Simulation summary

- orthorhombic Ga3PAs2 (Imm2, #44), -2.25% [001] uniaxial strain, lateral dimensions fixed: PBE calculated minimum vertical band gap 0.717 eV
- rhombohedral YIn2GaO6 (R3, #146), +1% strain applied along the [1-100] axis: HSE06 calculated VBM–CBM gap 3.45 eV
- CoCu5Sn6 (R-3), +3% biaxial strain in the (0001) plane, other dimensions held: PBE calculated VBM–CBM gap 0.00 eV
- monoclinic CuBeN (P2_1/c, #14): PBEsol formation enthalpy -0.38 eV per atom
- trigonal Mo2S3Se (P3m1, #156), +0.5% strain applied along the [1-100] axis: GW (G0W0@PBE) (remark: doubtful) calculated VBM–CBM gap 1.12 eV; vs observed: Mo2S3Se (alloy, P63/mmc): optical gap = 1.79 eV (1 layer, photoluminescence)
- Sn4Te3Se (R3m): PBEsol volumetric mass density 6.394 g/cc, avg. NN distance rNN 2.975 Å, a 8.795 Å, c lattice constant 10.89 Å, average of the 6 shortest interatomic distances from the Sn site 3.125 Å
- tetragonal TiZrO4 (P-4m2, #115), with the lattice vectors of HfZrO4: PBE avg. NN distance rNN 2.018 Å, average of the 4 shortest interatomic distances from the Ti site 1.993 Å
- PtNiGeSi (P4mm), +4.5% biaxial strain in the (010) plane: PET-OMat-S (machine-learned potential) average volume per atom 14.4 A^3/atom